First-principles data

Task: estimate the HSE06+D3(BJ) result for a sheet of Sb$_{4}$Se$_{3}$Te$_{3}$ [Cm] (2 layers).
Answer: calculated minimum direct energy gap 0.573 eV

Q: What does DFT-PBE give for a (001)-oriented surface of LuNaO$_{2}$ [I4$_{1}$/amd] (7.5 Å film)?
A: The calculated minimum direct energy gap is 2.896 eV.

Q: What does DFT-HSE06 give for a (11-20) film of Mg$_{2}$SrCO (about 8 Å thick (on the ordered crystal's own axes), with Pb for the outermost Sr)?
A: The calculated minimum direct energy gap is 1.217 eV.

Task: estimate the HSE06@PBE result for a (110)-oriented surface of stishovite (SiO$_{2}$) [P4$_{2}$/mnm] (6.0 Å film).
Answer: calculated minimum direct energy gap 6.062 eV
Experiment gives bulk SiO2 (P42/mnm) an optical gap of 8.75 eV (single crystal, 290 K, optical absorption threshold).

Q: What does HSE06@PBE give for a (100)-oriented surface of Ga$_{2}$InPAs$_{2}$ [Imm2] (8.1 Å film)?
A: The calculated minimum direct energy gap is 1.933 eV.

Q: What does WC give for a (110)-oriented surface of chalcopyrite GaCuTe$_{2}$ (6.4 Å film)?
A: The calculated minimum direct energy gap is 0.544 eV.
Experimentally, bulk GaCuTe2 (chalcopyrite, I-42d) has a band gap of 1.23 eV.

Task: estimate the DFT-HSE06 result for the (100) surface of BaBiO2Cl [Cmcm] (8.7 Å film).
Answer: calculated minimum direct energy gap 2.490 eV
Measurements on bulk BaBiO2Cl (Cmcm) find a band gap of 3.71 eV (powder, UV-vis diffuse reflectance).

Task: estimate the PBE0@PBE result for a (11$\bar{2}$0)-oriented surface of Al$_{2}$YInN$_{4}$ [P3m1] (6.8 Å film).
Answer: calculated minimum direct energy gap 3.224 eV

Task: estimate the DFT (LDA) result for GaInSe$_{3}$ [R3m] (remark: doubtful: the gap is so narrow that the bands may be crossed or inverted).
Answer: calculated minimum direct energy gap 0.229 eV

Task: estimate the HSE06@PBE result for a (100)-oriented surface of In$_{2}$O$_{3}$ [C2/m] (17.4 Å film).
Answer: calculated minimum direct energy gap 2.106 eV
When bulk In2O3 (Ia-3) is measured, the band gap is 2.93 eV (single crystal, photoelectron spectroscopy).

Task: estimate the DFT-PBE result for a (010)-oriented surface of M-type TaLuO$_{4}$ (10.9 Å film).
Answer: calculated minimum direct energy gap 3.715 eV

Q: What does DFT-HSE06 give for a (11$\bar{2}$0)-oriented surface of TiCs$_{2}$Cl$_{3}$Br$_{3}$ [R3m] (3.7 Å film)?
A: The calculated minimum direct energy gap is 3.265 eV.